Simulation summary

Crystal; Symmetry; Case; lab value; Theory; Remark; Result
LiSrBS3; Pnma; -; -; r2SCAN; -; net magnetic moment μ 0.0 μB per atom
In2TiO5; Pnma; -; -; r²SCAN, quasi-harmonic to first order; -; "direction-averaged linear expansion coefficient αL(300 K) computed with the r2SCAN functional 6.2 ppm/K; r²SCAN mean coefficient of linear thermal expansion (CLTE) between 300 and 1000 K 7.5 ppm/K; average Grüneisen parameter at 300 K (r2SCAN) 1.22; r2SCAN thermal pressure coefficient at 300 K 3.29 MPa/K"
CuInAl4S8; F-43m; -; -; r2SCAN; -; incompressibility 92 GPa
Fe5Ni6Si; C2/m; -; -; r2SCAN; 64% if the elements aren't told apart; Wulff area fraction of the main facet family 30 %
LaIrAs; I41md; -; -; r2SCAN; -; E_f -1.2 eV atom⁻¹
FePt3Be2; P4/mmm; double counting: fixed, kelvin: 600; -; r²SCAN+DMFT at 600 K with a fixed double counting, paramagnetic; -; "calculated paramagnetic-phase band gap from dynamical mean-field theory 0.0 eV; largest long-lived local moment along one axis in paramagnetic DMFT 2.63 Bohr magnetons; largest single-axis instantaneous local moment from dynamical mean-field theory 2.83 Bohr magnetons"
HfTa3Si2; Fmm2; (101) surface; -; r2SCAN; -; surface energy γ 2.6 J m-2
Sc2(CN2)3; R-3c; -; -; r2SCAN; -; "elongation of the equilibrium crystal shape 1.83; Wulff shape flatness 1; Wulff area fraction of the main facet family 93 %; surface energy weighted by Wulff facet area fractions 0.58 J m-2; formation energy of a 5 nm nanoparticle -0.791 eV atom⁻¹; Wulff crystal sphericity 0.79"
NiAs-type AlAs; -; -; AlAs (F-43m): volume 22.67 Å³/atom (diffraction); r²SCAN+rVV10; -; cell volume per atom 18 A^3/atom
Sc4CoNi2; I4/mmm; -; -; r2SCAN; -; E_f -0.3 eV atom⁻¹
PbMg3V16O36; I4; -; -; r²SCAN+U; -; calculated band gap Eg 2.3 eV
ZnHfCl6; P-31c; -; -; HSE06; -; calculated minimum direct band gap 5.14 eV
Sr2FeSbO6; C2/m; -; -; r²SCAN+rVV10; -; E_f -2.5 eV atom⁻¹
Cu6TaVS8; P-4m2; -; -; HSE06; -; net magnetic moment μ 0.0 μB per atom
Sc2SbS(013) slab; Pnma; -; -; r²SCAN+rVV10; -; work function 3.9 eV
ordered Sn0.125Ge0.875Te; R3m; -; -; HSE06 with spin-orbit coupling; -; decrease in the HSE06 bandgap on including SOC 0.05 eV
CdZn26S27; F-43m; -; -; r²SCANh; -; E_f -1.0 eV atom⁻¹
CuPt-type In0.5Ga0.5P; -; -; -; the study of doping limits (r²SCAN, against HSE06's band edges); -; "n-type Fermi-level pinning position below the conduction band edge -0.52 eV; lowest Fermi level attainable by p-type doping, referenced to the VBM -0.48 eV"
NiCu3(221) slab; Pm-3m; no spin; -; r2SCAN; -; surface energy γ 2.0 J m-2
PbGa2Te4; Cccm; -; -; r²SCAN+rVV10; -; cell volume per atom 32 A^3/atom
V2RuGe(122) slab; Ama2; -; -; r2SCAN; -; surface energy γ 2.4 J m-2
LiCu2Zn2; I4/mmm; -; -; r2SCAN; -; net magnetic moment μ 0.0 μB per atom
Pd8AgAu2; C2/m; -; -; r2SCAN; -; cell volume per atom 16 A^3/atom
Zn16TcSi15O48; P1; -; -; PBE0; -; "mass per unit volume 3.47 g/cm³; formation energy ΔEcp relative to the most competing phases 69 meV atom⁻¹"
Pd5Ge2; C2/c; fluorine at an interstitial site; -; r2SCAN; -; "relaxation volume of one F interstitial 9.1 Å³; total magnetic moment of the cell with one extra F atom relative to the pristine cell 0.00 Bohr magnetons"
CoNi7Si8; P-1; interstitial C; -; PBEsol; -; "C binding energy (one added atom) -2.90 eV; relaxation volume of one C interstitial 8.2 Å³; total magnetic moment of the cell with one extra C atom relative to the pristine cell 0.00 Bohr magnetons"
Ti2GeSi; P21/m; interstitial B; -; r2SCAN; -; "B binding energy (one added atom) -1.36 eV; relaxation volume of one B interstitial 7.6 Å³; total magnetic moment of the cell with one extra B atom relative to the pristine cell 0.00 Bohr magnetons"
ZrPd2; I4/mmm; -; -; r2SCAN; -; "G 31 GPa; modulus of elasticity in tension 87 GPa"
CdSnSbAs; Cc; -; -; r2SCAN; -; E_f -0.1 eV atom⁻¹
Zr8TiNb7C16; P-1; -; -; r2SCAN; -; incompressibility 268 GPa
Co8(BO4)(PO4)3F4; P1; -; -; r²SCAN+U; -; net magnetic moment μ 0.0 μB per atom
TaMnAl; Cmcm; -; -; r2SCAN; -; incompressibility 147 GPa